Np3Se5 (Pnma): theory against experiment

### Volume
| source | value | notes |
|---|---|---|
| r²SCAN | 25.7 Å³/atom | calculated |
| experiment | 24.87 Å³/atom | 100 K, diffraction |